1. ordered Na₀.₅Li₀.₅NbO₃ (R3), +1% (0001) biaxial strain: CHGNet 0.3.0 (machine-learned potential) volume 12.2 Å³ per atom
2. MoSSe (P6̄m2), -0.5% axial strain in the [0001] direction: PBE+D3(BJ) (remark: without LO-TO splitting) highest-frequency Γ mode without LO–TO splitting 456 cm-1 [measured: MoSSe (Janus 2H-type monolayer, P3m1): highest zone-centre phonon = 441 cm⁻¹ (monolayer, 298 K, Raman)]